| Formula | Symmetry | Case | Method | Remark | Result | experiment |
|---|---|---|---|---|---|---|
| monoclinic ZnGe2O5 | C2/c | - | HSE | - | calculated minimum direct energy gap 3.979 eV | - |
| Zn3Hg2S4Te | Imm2 | -1.6% biaxial strain in the (001) plane | HSE | - | calculated minimum direct energy gap 0.776 eV | - |
| monoclinic Al5BNP3As2 | Pm | (100) in-plane biaxial strain of +2% | CAM-B3LYP | - | calculated minimum direct energy gap 3.649 eV | - |
| monoclinic C5H10F6N2O4Se2 | P21/c | - | HSE06+D3(BJ) | - | calculated minimum direct energy gap 5.492 eV | - |
| triclinic C2H8ClNOGe | P-1 | at 4.5 GPa | DD-r2SCANH | - | calculated minimum direct energy gap 7.435 eV | - |
| rhombohedral CsBrF2 | R-3m | in the RbBrF2 lattice | HSE | - | calculated minimum direct energy gap 4.829 eV | - |
| cubic PbCaTl2Br6 | Fm-3m | - | B3LYP | - | calculated minimum direct energy gap 4.413 eV | - |
| Pb5Sn2Te7 | Immm | Immm order with 48% unlike pairs | HSE | - | calculated minimum direct energy gap 0.801 eV | - |
| monoclinic Pd2HfSe6 | C2/m | (010) in-plane biaxial strain of -1% | HSE | doubtful | calculated minimum direct energy gap 0.964 eV | - |
| trigonal AlGaIn4N6 | P3 | [11-20]–[1-100] shear strain: +4.5% | HSE06@PBE | - | calculated minimum direct energy gap 1.308 eV | - |
| orthorhombic AuLi3I4 | Amm2 | - | HSE | - | calculated minimum direct energy gap 2.711 eV; directional harmonic mean hole mass ⟨1/mh*⟩⁻¹ 0.700 mₑ | - |
| C6H4ClNO | P21 | +2% biaxial strain in the (100) plane | DD-r2SCANH | - | calculated minimum direct energy gap 3.605 eV | - |
| tetragonal Sn2Ca2SeS3 | I4/mmm | - | mTASK | doubtful: the gap is so narrow that the bands may be crossed or inverted | calculated minimum direct energy gap 0.081 eV | - |
| Cd7BeS6Se2 | P3m1 | -1% biaxial strain in the (11-20) plane | HSE | - | calculated minimum direct energy gap 1.723 eV; E(ε) − E(0) 1.528 meV per atom; average in-plane stress (tensile positive) -0.842 GPa | - |
| tetragonal platinous sulfide | P42/m | (100) plane strained biaxially by +2%, remaining dimensions unchanged | GGA-PBEsol | doubtful: the gap is so narrow that the bands may be crossed or inverted | calculated minimum direct energy gap 0.143 eV | PtS (tetragonal, B17, P42/mmc): band gap 0.64 eV (polycrystal, thermal gap, p-type) |
| WMoTe4 | Amm2 | - | r²SCAN | - | calculated minimum direct energy gap 1.133 eV | - |
| orthorhombic HgCdMgTe3 | C2221 | - | HSE | doubtful: differences from other cells or methods may come from unequal k-meshes, smearings or other settings | calculated minimum direct energy gap 1.433 eV | - |
| rhombohedral carbonyl sulphide | R3m | - | HISS | - | calculated minimum direct energy gap 6.929 eV | - |
| trigonal lithium hexafluorostannate | P-31m | - | HSE | - | calculated minimum direct energy gap 7.787 eV | - |
| Sr2MoO5 | C2 | - | MGGAC | - | calculated minimum direct energy gap 3.525 eV | - |
| hexagonal Bi2Si3O9 | P63/m | (10-10) in-plane biaxial strain of +0.75% | WC | - | calculated minimum direct energy gap 3.520 eV | - |
| tetragonal Zn2HgMg2S5 | I-4m2 | in the Mg2HgZn2Se5 lattice | HSEsol | - | calculated minimum direct energy gap 1.949 eV | - |
| triclinic C18H10Cl2O2S2 | P-1 | -0.75% axial strain in the [100] direction | HSE06+D3 | - | calculated minimum direct energy gap 2.061 eV; E(ε) − E(0) 0.096 meV per atom; uniaxial stress (tension positive) -0.103 GPa | unstrained C18H10Cl2O2S2 (P-1): optical gap 2.08 eV (295 K, optical spectroscopy) |
| cubic AlIrZrSr | F-43m | - | HSEsol | - | calculated minimum direct energy gap 1.549 eV; directional harmonic mean hole mass ⟨1/mh*⟩⁻¹ 0.330 mₑ | - |